Calculated properties

compound & symmetry & case & functional & remark & result & observed \\
\hline
orthorhombic CsHgSbSe$_{3}$ & Cmc2$_{1}$, no. 36 & -1% biaxial strain in the (100) plane & PET-OMat-S (machine-learned potential) & - & volume 33.7 Å^3/atom & - \\
trigonal In$_{2}$PAs & P3m1, no. 156 & - & DFT-PBE & doubtful: the gap is so narrow that the bands may be crossed or inverted & computed E$_{g}$^dir 0.144 eV & - \\
hexagonal CrB$_{2}$ & P6$_{3}$/mmc, no. 194 & - & DFT-PBEsol & - & single-crystal elastic constant C33 699.5 GPa; single-crystal elastic constant C44 250.1 GPa; Poisson's ratio (Voigt–Reuss–Hill average) 0.175; longitudinal wave velocity of the polycrystalline aggregate 10.91 km s⁻¹; transverse wave speed c$_{T}$ in a polycrystalline solid 6.847 km s⁻¹; θ$_{D}$ from elastic constants 1138 K & CrB2 (P6/mmm): Poisson's ratio 0.207 (300 K, Hill average of measured elastic constants), Debye temperature 690 K (calorimetric, low temperature, acoustic modes only convention, low-temperature heat capacity) \\
Y2ScAlN4 & Pmm2 & - & PET-OMAD-S (machine-learned potential) & without LO-TO splitting & highest optical phonon frequency at Γ 653 cm^-1 & - \\
trigonal PtBi$_{2}$ & P$\bar{3}$m1, no. 164 & started as P-3m1 & DFT-PBEsol & - & D(E) averaged from about 0.2 eV below to about 0.2 eV above E$_{F}$ 0.615 states/eV per atom; relative total energy (Pa$\bar{3}$ phase taken as zero) 44.76 meV per atom & - \\
orthorhombic Pt$_{2}$SiGe & Pmc2$_{1}$, no. 26 & +0.5% biaxial strain in the (001) plane & DFT-PBE & - & unit-cell parameter a 3.708 Å; unit cell dimension b 6.133 Å; c 5.712 Å; calculated density 12.55 g/cm³; mean NN distance 2.450 Å; smallest first-neighbour distance of platinum 2.402 Å & - \\
tetragonal Sr$_{2}$CuO$_{2}$Br$_{2}$ & I4/mmm, no. 139 & +2.4% biaxial strain in the (100) plane & PBE+D3(BJ) & - & D(E) averaged from about 0.2 eV below to about 0.2 eV above E$_{F}$ 0.135 states/eV per atom; strain energy 4.783 meV per atom; average in-plane normal stress (+ tensile, − compressive) 1.740 GPa & - \\
trigonal CdZnSSe & P3m1, no. 156 & -3% biaxial strain in the (0001) plane & DFT-PBEsol & - & volume 22.6 Å^3/atom & - \\
trigonal Co$_{2}$Ni$_{2}$PbGe & P3m1, no. 156 & at 2.5 GPa & DFT-PBEsol & - & volume 12.8 Å^3/atom & - \\
ε-Ag$_{3}$Sn & Pmmn, no. 59 & +1.6% biaxial strain in the (010) plane & rSCAN & - & D(E) averaged from about 0.2 eV below to about 0.2 eV above E$_{F}$ 0.273 states/eV per atom & - \\
monoclinic Ge$_{2}$Sb$_{2}$Te$_{5}$ & Cm, no. 8 & - & MACE-MPA-0 (machine-learned potential) & - & volume 32.5 Å^3/atom & - \\
cubic YAg$_{3}$B & Pm$\bar{3}$m, no. 221 & - & DFT-PBEsol & - & Poisson's ratio (Voigt–Reuss–Hill average) 0.365; longitudinal wave velocity of the polycrystalline aggregate 4.417 km s⁻¹; transverse wave speed c$_{T}$ in a polycrystalline solid 2.037 km s⁻¹; θ$_{D}$ from elastic constants 264.3 K & - \\
WCo7 & Pmm2 & +1% biaxial strain in the (100) plane & PET-OMat-S (machine-learned potential) & - & volume 11.6 Å^3/atom & - \\
Cs2LiInI6 & P4/mmm & - & DFT-PBEsol & - & unit-cell parameter a 5.893 Å; c 11.80 Å; calculated density 4.656 g/cm³; mean NN distance 3.097 Å & - \\
orthorhombic CrFeNi$_{2}$ & Pmmm, no. 47 & -0.8% biaxial strain in the (001) plane & MEAM (force field) & - & volume 11.3 Å^3/atom & - \\
zinc-blende SiGe & F-43m & - & DFT-PBE & - & volume 22.1 Å^3/atom & - \\
Ti & P6/mmm & - & DFT-PBEsol & without LO-TO splitting & highest optical phonon frequency at Γ 226 cm^-1 & - \\
orthorhombic Mo3ReS8 & Pmm2, no. 25 & +1% [010] uniaxial strain & GFN1-xTB (tight binding) & doubtful: it relaxed to a cell whose proportions differ from the given one's by over 8% & D(E) averaged from about 0.4 eV below to about 0.4 eV above E$_{F}$ 0.229 states/eV per atom; strain energy 0.400 meV per atom; uniaxial stress (tension positive) 0.726 GPa & - \\
hexagonal TaTi$_{2}$C$_{2}$Si & P$\bar{6}$m2, no. 187 & - & DFT-r2SCAN & - & volume 12.3 Å^3/atom & - \\
monoclinic BiInO$_{3}$ & C2/m, no. 12 & - & DFT-PBEsol & - & average electron effective mass 0.29 m₀ & - \\
tetragonal Ta$_{2}$O$_{5}$ & I4/mmm, no. 139 & - & DFT-PBE & - & volume 19.2 Å^3/atom & Ta2O5 (Pmmm): volume 12.73 Å³/atom (diffraction) \\
MnMoP2 & P-6m2 & at 3 GPa & PET-OMat-S (machine-learned potential) & - & volume 13.3 Å^3/atom & - \\
monoclinic Na$_{3}$F$_{2}$Cl & C2/m, no. 12 & - & DFT-PBEsol & - & heat of formation -2.35 eV/atom & - \\
orthorhombic PTaO$_{4}$ & Cmmm, no. 65 & - & DFT-PBE & doubtful & polycrystalline shear modulus in the Voigt-Reuss-Hill approximation 83.68 GPa; polycrystalline Young's modulus (Hill) 193.2 GPa; Poisson's ratio (Voigt–Reuss–Hill average) 0.154; longitudinal wave velocity of the polycrystalline aggregate 5.502 km s⁻¹; transverse wave speed c$_{T}$ in a polycrystalline solid 3.518 km s⁻¹; θ$_{D}$ from elastic constants 512.9 K & - \\
α′-Ag$_{3}$In & Pm$\bar{3}$m, no. 221 & +0.8% biaxial strain in the (111) plane & DFT-PBE & without LO-TO splitting & highest optical phonon frequency at Γ 140 cm^-1 & - \\
orthorhombic VAsCl & Amm2, no. 38 & -0.8% uniaxial strain along [001] & PBE+D3(BJ) & - & unit-cell parameter a 13.25 Å; unit cell dimension b 3.117 Å; c 5.107 Å; calculated density 5.080 g/cm³; mean NN distance 2.470 Å; smallest first-neighbour distance of chlorine 2.369 Å & - \\
trigonal Re$_{2}$S$_{3}$Te & P3m1, no. 156 & - & PBE+D3(BJ) & - & heat of formation -0.23 eV/atom & - \\
monoclinic IrPd$_{3}$Si$_{4}$ & Pm, no. 6 & +1.5% uniaxial strain along [001] & DFT-PBE & - & D(E) averaged from about 0.2 eV below to about 0.2 eV above E$_{F}$ 0.244 states/eV per atom; strain energy 1.554 meV per atom; uniaxial stress (tension positive) 2.215 GPa & - \\
monoclinic Bi$_{2}$TiWO$_{8}$ & C2, no. 5 & +2.4% uniaxial strain along [010], other dimensions held & DFT-PBE & - & mean NN distance 1.948 Å; smallest first-neighbour distance of tungsten 1.837 Å; longest center-to-vertex distance in the W coordination polyhedron 1.896 Å & - \\
orthorhombic MnFe$_{2}$Co$_{2}$Ni$_{7}$ & Pmmm, no. 47 & -1% biaxial strain in the (001) plane & PET-OMat-S (machine-learned potential) & - & strain energy 1.476 meV per atom; average in-plane normal stress (+ tensile, − compressive) -2.188 GPa & - \\
tetragonal NaAgHgO$_{2}$ & I4mm, no. 107 & - & DFT-PBEsol & without LO-TO splitting & highest optical phonon frequency at Γ 561 cm^-1 & - \\
cubic TiTe & F$\bar{4}$3m, no. 216 & - & DFT-r2SCAN & doubtful: it includes the strain energy of another functional's geometry & energy relative to the NiAs-type phase 277.6 meV per atom & - \\